tetragonal MoFe3Al6Si2 in P4/mmm, NM calculation by r2SCAN meta-GGA -> average volume per atom 12.8 Å3/atom
orthorhombic Mg2PN3 in Cmc2_1 by r2SCAN meta-GGA -> average volume per atom 10.8 Å3/atom [measured: volume 10.87 Å³/atom (diffraction)]
monoclinic Sc2Ge2Te5 in Cm by r²SCAN+rVV10 -> formation energy per atom -0.81 eV per atom
TiV2C in P4/nmm by r2SCAN meta-GGA -> shear modulus 88 GPa, elastic modulus (E) 227 GPa
CsV2CTe2 in P4/mmm by r2SCAN meta-GGA -> bulk elastic modulus 47 GPa
rhombohedral HfZrMn4 in R3m by r2SCAN meta-GGA -> ρ 8.41 g cm⁻³, energy relative to competing phases 41 meV per atom, cohesive energy Ec 4.30 eV per atom, N(EF) 0.76 per eV per atom
tetragonal ScRhCu2 in P4 by r2SCAN meta-GGA -> average volume per atom 14.4 Å3/atom
rhombohedral Mg8Co3Cu5Sb8 in R3m by r2SCAN meta-GGA -> ρ 5.97 g cm⁻³, energy relative to competing phases 53 meV per atom, cohesive energy Ec 3.09 eV per atom, N(EF) 0.27 per eV per atom
rhombohedral Zn2InMoO5 in R3m by r²SCAN+U -> ρ 6.14 g cm⁻³
Ti2Se5 in P21/m by r²SCAN+rVV10 -> average volume per atom 22.1 Å3/atom
orthorhombic MgSb2S4 in Pbam by HSE06 hybrid DFT -> calculated minimum direct energy gap 2.26 eV
Re4Os5B in P-6m2 by r²SCAN, at 300 K with vibrations -> vibrationally corrected r²SCAN volume at 300 K 13.59 Å3/atom